Computed values

| Formula | Symmetry | System | Theory | Cell volume per atom [A^3/atom] | observed |
|---|---|---|---|---|---|
| rock-salt ZrC | Fm-3m | - | r2SCAN meta-GGA | 13.0 | volume 12.98 Å³/atom (298 K, diffraction) |
| MgMn6Sn6 | No. 191 | -1% (0001) biaxial strain | MACE-MPA-0 (machine-learned potential) | 17.9 | - |